compound, symmetry, system, theory, calculated energy band gap [eV], measured
HfZrO4, P-4m2, -, MS2, 4.57, -
TiNbAl4, Amm2, -, revTPSS, 0.00, -
α-quartz germanium(IV) oxide, -, -, r²SCAN, 3.85, "band gap 6.6 eV (hexagonal, quartz type)"
InGaP2, P3m1, P3m1 order with 50% unlike pairs, LDA, 0.63, "InGaP2 (alloy, F-43m): band gap 1.9 eV (295 K)"